At the WC level, a free-standing 2D crystal of ordered Sn0.5Ge0.5SSe (+1% uniaxial strain along a shortest lattice vector) shows a ΔE vs. the undeformed cell of 0.686 meV per atom and an in-plane uniaxial stress (+ tensile, − compressive) of 0.651 N/m.

According to PBEsol, RuCoPtSi6 [Imm2] has a calculated energy gap of 0.00 eV.

According to PBE, Mn3Al [Fm-3m] (remark: not the ground state) has a V/N of 11.6 Å^3/atom.

At the PBE level, ScIn2YN4 [P3m1] (+3% biaxial strain in the (11-20) plane) shows a calculated lowest direct bandgap of 0.679 eV.

At the MACE-MPA-0+D3(BJ) (machine-learned potential) level, ordered Cd0.625Zn0.375Se [Cm] (remark: without LO-TO splitting) shows an ω_max(Γ) of 222 cm^-1.

At the PET-OMat-S (machine-learned potential) level, Fe3Ni5Zn2 [P4/mmm] shows a modulus of rigidity (Hill average) of 73.63 GPa, a VRH Young's modulus of 191.7 GPa, a second-order elastic constant C11 of 265.7 GPa, a second-order elastic constant C12 of 69.06 GPa, a second-order elastic constant C13 of 140.3 GPa and a second-order elastic constant C33 of 226.3 GPa.

According to Tersoff (force field), GeSi2 [I-4m2] (+1% uniaxial strain along [001]) has a ΔE vs. the undeformed cell of 0.662 meV per atom and a σ_uniaxial (tensile > 0) of 1.024 GPa.

At the r2SCAN+D3(BJ) level, β-HgS [F-43m] shows a formation energy per atom of -0.24 eV atom⁻¹. As measured, it has a formation enthalpy of -53.6 kJ/mol (metacinnabar, 298 K).

At the LDA level, TiSiC2 [P3m1] shows a lowest zone-center optical phonon frequency (negative if imaginary) of 204.4 cm^-1.

According to PBEsol, CsVMo2O8 [P-3m1] (at 2 GPa) has a largest atomic spin magnetic moment of 1.510 μ_B.

According to Vashishta (force field), 24R-SiC [R3m] (-1.5% biaxial strain in the (0001) plane) has a V/N of 10.1 Å^3/atom. Experimentally, unstrained SiC (24-layer polytype, R3m) has a volume of 10.37 Å³/atom (diffraction).

According to PBEsol, PdAuZn2Ge2 [R3m] has a V/N of 17.8 Å^3/atom.

At the PBE level, MgHgZn2S4 [P3m1] (-1.2% biaxial strain in the (0001) plane) shows a calculated energy gap of 0.91 eV.

At the rVV10 level, ottemannite Sn2S3 [Pnma] (+3% biaxial strain in the (010) plane, other dimensions held) shows a ⟨dNN⟩ of 2.619 Å, a distance from tin to the closest atom in its first coordination shell of 2.569 Å and a maximum first-shell bond length around tin of 3.521 Å.

According to PBE+D3(BJ), epsilon-InSe (+1% biaxial strain in the (0001) plane) (remark: doubtful: the gap is so narrow that the bands may be crossed or inverted) has a calculated energy gap of 0.13 eV. Measurements on unstrained InSe (P-6m2) find a band gap of 1.31 eV (4 K, near-band-edge photoluminescence peak).

According to PET-OMAD-S (machine-learned potential), K4AsI [I4/mmm] (remark: without LO-TO splitting) has an ω_max(Γ) of 138 cm^-1.

At the PBE level, ordered Ge0.25Si0.75O2 [C2] (+1.2% biaxial strain in the (001) plane) shows a calculated energy gap of 4.97 eV.

At the PBE level, Ga3AlAs4 [Pmm2] (+3% uniaxial strain along [100]) shows a V/N of 24.3 Å^3/atom.

According to PBEsol, AuIn3 [C2/m] (-1.5% biaxial strain in the (001) plane) has a maximum first-shell bond length around indium of 3.521 Å and a lattice strain Δd/d0 of the (001) planes of 1.469 %.

At the PET-OMat-S (machine-learned potential) level, ZnHgSTe [P3m1] shows a bulk modulus B0 of 45 GPa.

At the PBE level, TlCu4S3 [P4/mmm] shows a V/N of 17.9 Å^3/atom.

At the MACE-MPA-0 (machine-learned potential) level, ordered Zr0.5Hf0.5N [P4/mmm] shows a second-order elastic constant C44 of 99.60 GPa, a Hill-averaged Poisson ratio of 0.298, a speed of sound (longitudinal, polycrystalline) of 6.463 km/s, an aggregate shear-wave velocity VS of 3.466 km/s and an elastic Debye temperature θD of 504.2 K.

According to PBE, BaPd2SbBi [Pmm2] (+1.2% biaxial strain in the (001) plane) has a unit-cell parameter a of 4.927 Å, a b of 4.937 Å, a lattice parameter c of 10.82 Å, a D_calc of 8.591 g/cc, a ⟨dNN⟩ of 2.930 Å and a distance from palladium to the closest atom in its first coordination shell of 2.713 Å.

At the PBEsol level, antiperovskite La3InC shows a bulk modulus B0 of 60 GPa.